Calculated properties

With mBEEF, we obtain for Ba4MgS5 (R-3m) a cell volume per atom of 30 Å3/atom.

Calculations on BKN₂Na₂ (I4/mmm, #139) with r2SCAN yield a cell volume per atom of 15 Å3/atom.

Calculations on CN₅Nb₆ (P6̄m2, #187) with HSE06 yield a cell volume per atom of 11 Å3/atom.

With r2SCAN+D3(BJ)-ATM, we obtain for GaIn₃Se₆ (R3, #146) a cell volume per atom of 24 Å3/atom.

With PET-OMAD-S (machine-learned potential), we obtain for Hg₂SSe₄Zn₃ (R3m, #160) a cell volume per atom of 24 Å3/atom.

With r2SCAN, we obtain for Cs6OTe2 (Fm-3m) a cell volume per atom of 43 Å3/atom.

Calculations on Ti3Ta3C4N2 (P4mm) with r2SCAN yield a cell volume per atom of 10 Å3/atom.

With HISS, we obtain for magnesium boron nitride (P4/mmm, #123) a cell volume per atom of 11 Å3/atom. Experimentally, Mg3BN3 (P63/mmc) has a volume of 12.46 Å³/atom (diffraction).